| crystal | space group | case | functional | remark | atomic volume [Å3/atom] | experimental value |
|---|---|---|---|---|---|---|
| Li2O | Pnma | -1.2% biaxial strain in the (001) plane | r²SCAN+D3(BJ)-ATM | - | 7.3 | unstrained Li2O (Fm-3m): volume 8.26 Å³/atom (diffraction) |
| NaLuO2 | P63/mmc | - | HSE06 | - | 13.4 | - |
| La3BiO3 | C2/m | - | GGA-PBEsol | - | 21.8 | - |
| BaMgPt2Al | I-4m2 | - | SCAN | - | 21.5 | - |
| ordered In0.75Ga0.25P | Pmm2 | - | PET-MAD-S 1.6 (machine-learned potential) | - | 24.3 | - |
| ordered InP0.8Sb0.2 | I-4 | - | r²SCAN | - | 27.4 | - |
| Ta4Au | I4/m | biaxially strained by +2% in the (110) plane | HSE06 | - | 18.2 | - |
| LaRuZn | P-6m2 | - | r²SCAN | - | 21.7 | - |
| K3La2TbS6 | C2/m | - | MACE-MPA-0 (machine-learned potential) | - | 28.5 | - |
| TiFe3CoAu | R3m | - | GGA-PBEsol | doubtful | 12.4 | - |
| HfMnAu4 | C2/m | - | r²SCAN+rVV10 | - | 17.4 | - |
| ordered Sr0.5Ca0.5Sb2 | P-1 | - | HSE06 | - | 30.8 | - |